DFT results

When a (010)-cut slab of Bi1 Fr1 Na2 (about 8 Å thick (on the ordered crystal's own axes), with Li for the outermost Na) is calculated with hybrid DFT (HSE06), the ionization energy is 3.47 eV. When PtPdTe2Se2 in Pc is calculated with SevenNet-0 (machine-learned potential), the formation energy is -0.34 eV per atom. When the Al(Fe) defect in Fe1 Hf4 Pt1 in P4/mcc, #124 (1 in 4) is calculated with HISS, the density of states within about 0.4 eV of the Fermi level is 0.699 states/eV per atom. When Ag2GaBS4 in I-4 is calculated with PET-MAD-S 1.6 (machine-learned potential), the elastic constant C44 is 14.38 GPa, the Poisson's ratio (Hill average) is 0.385, the longitudinal speed of sound in a polycrystal is 4.574 km/s, the transverse speed of sound in a polycrystal is 1.981 km/s and the elastic Debye temperature is 250.5 K. When the neutral v(Zr) defect in a sheet of Te1 Zr1 (36-atom cell, Zr-rich) is calculated with hybrid DFT (HSE06) (remark: doubtful: it includes the strain energy of another functional's geometry), the formation energy is 1.02 eV. We ran r2SCAN+SOC on the (110) surface of Cs5F4Cl in C2/m (8.1 Å film) and found that its electron affinity is 0.48 eV. When a neutral Ir vacancy in V2Ru5Ir in Amm2 (32-atom cell) is calculated with DFT (PBEsol), the density of states within about 0.4 eV of the Fermi level is 1.101 states/eV per atom. We ran hybrid DFT (HSE06) on zinc-blende BAs and found that its lattice constant a is 4.770 Å, its density is 5.246 g/cm³, its mean distance to the nearest neighbour is 2.066 Å and its mean distance from As to its 4 nearest neighbours is 2.066 Å. When it is measured, a = 4.78 Å (powder X-ray diffraction) and the density is 5.22 g/cm³ (zincblende, 300 K). We ran DFT (PBEsol) on Hf substituting for Ti in Ti2Nb3Ge3 in P63/mcm (1 in 8) and found that its density of states within about 0.4 eV of the Fermi level is 0.877 states/eV per atom. When the (001) surface of Pb2O3 in Pnma (5.9 Å film) is calculated with hybrid DFT (HSE06), the theoretical smallest direct gap is 2.499 eV. We ran DFT (PBEsol) on Cu1 Pt3(10-10) in R-3m, #166 (5.5 Å film) and found that its work function is 5.49 eV. When F substituting for O (5-fold site) in orthorhombic LaTiO3 in Pnma (8.33% F) is calculated with DFT (PBEsol), the density of states within about 0.4 eV of the Fermi level is 0.505 states/eV per atom. When the neutral v(Ni) defect in Ni4 Ru1 in I4/m, #87 (30-atom cell, Ru-rich) is calculated with hybrid DFT (HSE06) (remark: doubtful: it includes the strain energy of another functional's geometry), the formation energy is 1.87 eV. When the Y(Ta) defect (site 2 of 2) in 4Hb-TaSe₂ in P6₃/mmc, #194 (1 in 12) is calculated with PET-OMat-S (machine-learned potential) (remark: doubtful: it includes the strain energy of another functional's geometry), the substitution energy is -0.82 eV. When a two-dimensional structure of S3 Se1 Sn1 Zr1 in Pmn2₁, #31 (5 layers) is calculated with HISS+SOC (remark: doubtful), the electron affinity is 6.05 eV. We ran DFT (r2SCAN) on tetragonal spinel MnV₂O₄ in I4₁/amd, #141 (remark: not the ground state) and found that its lattice constant a is 6.002 Å and its lattice constant c is 8.490 Å. We ran PET-OMat-S (machine-learned potential) on Ag6 Se8 Sn1 Zr1 in Amm2, #38 and found that its shear modulus (Hill average) is 7.76 GPa, its Young's modulus (Hill average) is 22.06 GPa, its highest zone-centre vibration of the computed cell is 237.1 cm⁻¹, its energy of mixing from Ag3SnSe4 and Ag3ZrSe4 in the I-42m structure is 0.634 meV/atom, its Poisson's ratio (Hill average) is 0.421 and its longitudinal speed of sound in a polycrystal is 3.209 km/s. When Ga3 La2 Ni1 Pt4 in P-4m2, #115 is calculated with DFT (r2SCAN), the lattice constant a is 4.170 Å and the lattice constant c is 10.88 Å. We ran DFT-LDA on Hf1 Se1 Te1 in P1, #1 and found that its density of states within about 0.4 eV of the Fermi level is 0.213 states/eV per atom. We ran EV93 on Bi3 Ca2 In2(100) in C2/m, #12 (8.1 Å film) and found that its density of states within about 0.2 eV of the Fermi level is 0.663 states/eV per atom. When the (001) surface of LaRhGe in C2/m (15.6 Å film) is calculated with DFT (PBEsol), the surface energy is 0.88 J/m². When H4 Pt1 Sr1(001) in Immm, #71 (7.0 Å film) is calculated with DFT (r2SCAN), the surface energy is 0.27 J/m². When TiV2Mo in F-43m is calculated with HSEsol+SOC, the density of states within about 0.2 eV of the Fermi level is 1.363 states/eV per atom and the mean Fermi velocity is 4.473 10⁵ m/s. When NbWC2 in Imm2 is calculated with DFT (r2SCAN), the volume is 11.0 Å³ per atom. When Mn1 Ta1 Ti1(100) in I4mm, #107 (10.6 Å film) is calculated with BEEF-vdW, the magnetic moment is 0.31 μB per atom. We ran PBE0 on Cd3 S1 Te3 Zn1 in R3m, #160 and found that its theoretical band gap is 2.06 eV. We ran hybrid DFT (HSE06) on the Si(C) defect in C1 Hf3 N2 Nb1 in I4mm, #107 (1 in 5) and found that its density of states within about 0.4 eV of the Fermi level is 0.349 states/eV per atom. We ran r2SCAN+SOC on Hf1 N1 Zr1(11-20) in P3m1, #156 (4.8 Å film) (remark: doubtful: it includes the strain energy of another functional's geometry) and found that its surface energy is 2.20 J/m². We ran DFT (r2SCAN) on N1 Sc3 Zn1(10-10) in R-3c, #167 (3.5 Å film) and found that its mean distance to the nearest neighbour is 2.170 Å, its distance between the film's outermost nuclei is 2.950 Å and its shortest distance between two atoms is 1.997 Å. When Al2 Cu2 In1 Ni2 in Amm2, #38 is calculated with PET-OMat-S (machine-learned potential), the transverse speed of sound in a polycrystal is 2.163 km/s and the elastic Debye temperature is 305.6 K. When Co3 Pt1(100) in I4/mmm, #139 (7.2 Å film) is calculated with hybrid DFT (HSE06) (remark: doubtful: the cells may be in different spin or electronic states, so their differences needn't come from the stated change), the density of states within about 0.2 eV of the Fermi level is 0.220 states/eV per atom, the spin polarisation near the Fermi level is -20.94 % and the largest spin moment on one atom is 2.285 μB. When Ba4AuAg2 in C2/m is calculated with DFT (r2SCAN), the volume is 41.9 Å³ per atom.